First-principles data

Al2PAs (R-3m, No. 166), cell parameters taken from Ga2PAs by TASK -> theoretical smallest direct gap 1.136 eV
GaAl3N4 (P3m1), +1.2% uniaxial strain along [0001] by DFT (r2SCAN) -> theoretical smallest direct gap 3.782 eV; vs experiment: GaAl3N4 (alloy, P63mc): band gap = 5.2 eV (film, doped, 295 K, photoluminescence)
Rb4HgP2 (R-3m) by DFT (r2SCAN) -> theoretical smallest direct gap 1.199 eV
Cd2MgSeTe2 (P3m1, No. 156) by DFT (LDA) -> theoretical smallest direct gap 0.292 eV